DFT results

* Ba3NiO4 [I4/mmm]: r²SCAN+rVV10 net spin moment 0.00 Bohr magnetons per atom
* V2H [C222]: r²SCAN room-temperature resistivity 17.8 micro-ohm cm
* GeSi2 [R-3], temperature: 600, bands: hse06, carriers: electrons, doping: 21: phonons at Γ and the response to a field (r²SCAN+rVV10) zero-frequency dielectric constant ε(0) given to AMSET 18.1, effective polar optical phonon energy ħω_po 24 meV
* KBa3Zr2Nb2O12 [P-4m2]: r²SCAN crystallographic density Dx 5.96 g/cm³, energy above the convex hull of competing phases 9 meV per atom, cohesive energy per atom 6.54 eV per atom, total density of states (TDOS) at EF 0.20 per eV per atom
* RbCu2I2Br [Imm2]: r²SCAN+rVV10 bulk modulus 28 GPa
* Li2Ni3TiO8 [P2_12_12_1]: r²SCAN+U E_f -1.73 eV per atom
* (20-21) Ti4SiAs3 surface [P-6m2]: r²SCAN surface formation energy 1.26 J/m²
* Cu3Fe4AuO8 [R-3m]: r²SCAN+U shear modulus 54 GPa, elastic modulus 145 GPa
* K2YHf2O2N3 [R-3m]: r²SCAN bulk modulus 121 GPa
* GaTiTaO6 [P4_2nm], gap: HSE06, wavelength: 193, period: 100, width: 30, height: 150: Meep, on r²SCAN with the gap of HSE06 polarization extinction ratio (PER) of the wire grid at 193 nm 31.7 dB, optical transmission through the wire-grid polarizer (WGP) at 193 nm 28 %
* VCoSi [P-62m]: r²SCAN volume per atom 11.9 Å³/atom; vs measured: VCoSi (Pnma): volume = 12.23 Å³/atom (293 K, diffraction)
* sodium lutetium fluoride [P4/nbm]: r²SCAN bulk modulus 75 GPa